Calculated properties

gallium aluminum nitride GaAlN₂ [Cm, No. 8], (010) facet, film thickness 7.9 Å; PBE+D3(BJ); ionization potential 5.70 eV
indium gallium nitride InGaN₂ [Pmn2₁, No. 31], (100) facet, film thickness 5.1 Å; HSE06@PBE; calculated band gap 1.50 eV [measured: In0.5Ga0.5N (alloy, wurtzite, P63mc): band gap = 1.75 eV (film, 295 K, optical absorption)]
Li₄Cl₃Br (112̄0) surface [R3̄m, No. 166], film thickness 3.7 Å; PBEsol; calculated band gap 5.19 eV
Cr (110) surface [Im3̄m, No. 229], film thickness 4.0 Å; optB88-vdW (remark: doubtful); work function 4.86 eV [measured: Cr (Im-3m): work function = 4.6 eV (average value)]
LaH2F [P6/mmm], O substituting for H, 4.17% O; PBEsol; lattice constant a 4.151 Å; lattice constant c 4.610 Å; mean distance from the doped site to its 6 nearest neighbours 2.388 Å; change in volume per atom 0.653 %
Pb₃SnSeTe₃ [P4/mmm, No. 123], bismuth replacing selenium, sublattice concentration 1/4; PBEsol; substitution energy 1.50 eV
iron nickel gallium nitride FeNi₅Ga₂N₂ [I4/mmm, No. 139]; PBE; density 7.892 g/cm³; mean distance to the nearest neighbour 2.048 Å; lattice constant a 5.376 Å; lattice constant c 7.524 Å; mean distance from Fe to its 2 nearest neighbours 1.881 Å; mean distance from Ni to its 2 nearest neighbours 1.897 Å
SrCdAs₂O₇ [P1̄, No. 2]; PBEsol; density 5.092 g/cm³; mean distance to the nearest neighbour 1.828 Å; lattice constant a 5.818 Å; lattice constant b 7.167 Å; lattice constant c 7.451 Å; mean distance from Sr to its 9 nearest neighbours 2.715 Å [measured: a = 5.788, b = 7.138, c = 7.477 Å (single crystal, single-crystal X-ray diffraction, on the paper's own axes)]
WO2, (100) film, about 10 Å thick, with S for the outermost O; r2SCAN; work function 4.76 eV
Ti₅SiN₈ [I4̄, No. 82], neutral titanium-site vacancy (site 1 of 2), 28-atom cell, chemical potentials of the pure elements; PBE; formation energy 10.39 eV
Al₂Cu intermetallic, (110)-cut slab, around 8 angstroms thick, outermost aluminum swapped out for tin; PBEsol; work function 4.29 eV
cadmium zinc telluride Cd₂ZnTe₃ [I4̄m2, No. 119], aluminum replacing zinc, sublattice concentration 1/5; PBEsol; calculated widest gap near the Fermi level 0.697 eV; calculated gap between filled and empty levels 0.000 eV
hafnium titanium oxide HfTiO₄ [Pc, No. 7]; PBE+rVV10L; volume 10.9 Å³/atom
orthorhombic MnP (001) surface [Pnma, No. 62], film thickness 8.8 Å; MS2 (remark: doubtful: it includes the strain energy of another functional's geometry); surface energy 1.95 J/m2
HfSiO₄ (010) surface [Cmmm, No. 65], film thickness 13.1 Å; PBE; electron affinity 5.54 eV
lead cadmium telluride PbCdTe₂ [R3̄m, No. 166], (112̄0) facet, film thickness 4.4 Å; LDA; ionization potential 5.11 eV
indium sulfide InS [P6₃/mmc, No. 194], freestanding sheet, 3-layer-thick film; r2SCAN+rVV10; electron affinity 4.60 eV
CdSiN2 [R3m], neutral Cd vacancy, 28-atom cell; PBE; mean outward shift of the defect site's first shell of neighbours -0.106 Å; largest shift of a host atom 0.221 Å
zirconium titanium nitride ZrTiN₂ [P6̄m2, No. 187], (112̄0) facet, film thickness 6.1 Å; r2SCAN; mean distance to the nearest neighbour 2.039 Å; distance between the film's outermost nuclei 4.719 Å; shortest distance between two atoms 1.968 Å
gadolinium vanadium oxide GdVO₄ [I4₁/amd, No. 141], (110) facet, film thickness 10.3 Å; LAK; electron affinity 4.70 eV
Rb₄PCl (100) surface [Pmn2₁, No. 31], film thickness 5.3 Å; PBEsol; surface energy 0.12 J/m2
rock-salt PbSe [Fm-3m], neutral Se vacancy, 32-atom cell, Se-rich; PBEsol; formation energy 2.16 eV
BiSbSeTe₂, freestanding sheet; HSE06; electron affinity 4.45 eV
Al₂AsSb (112̄0) surface [R3m, No. 160], film thickness 10.6 Å; PBEsol; electron affinity 4.50 eV